First-principles data

In the lab, OsNiBa2O6 (P-3m1) shows a saturation moment per atom of 0.071 μB (powder, 5 K, SQUID isothermal magnetization). DFT (r2SCAN) gives OsNiBa2O6 (P-3m1) (remark: the magnetic order is undecided) a total magnetic moment per atom of 0.27 Bohr magnetons per atom.
TASK gives W4Mg4La5NaO24 (Cm) a calculated energy gap of 3.98 eV.
r2SCAN+rVV10 predicts that a (111)-oriented surface of tin(II) tetrachloroaluminate (C2/c) has a surface energy γ of 0.14 J m⁻².
hybrid DFT (HSE06) gives GaPSe2S2 (C2) a calculated energy gap of 2.64 eV.